L10 CoNi (space group P4/mmm); MEAM (force field); volume 11 Å3/atom
CuTi (space group P63/mmc); rVV10; volume 17 Å3/atom; vs experiment: CuTi (P4/mmm): volume 14.08 Å³/atom (diffraction)
NaYbS2 (space group R-3m), -1% uniaxial strain along [0001]; PBEsol; volume 21 Å3/atom; vs experiment: unstrained NaYbS2 (R-3m): volume 21.68 Å³/atom (293 K, diffraction)
GaScO3 (space group C2/m); PBE; volume 12 Å3/atom
Si, at p = 1.5 GPa; r²SCAN+rVV10; volume 20 Å3/atom; vs experiment: Si (Fd-3m) at ambient pressure: volume 20.02 Å³/atom (diffraction)
Al2ScYN4 (space group Pmm2), uniaxially strained by -1.5% along [100]; PBEsol; volume 11 Å3/atom
NbO (space group Pm-3m); WC; volume 12 Å3/atom; vs experiment: volume 12.44 Å³/atom (diffraction)
Al2Sc3YN6 (space group P3m1), ordering with P3m1 symmetry, 8% of pairs unlike; r²SCAN; volume 11 Å3/atom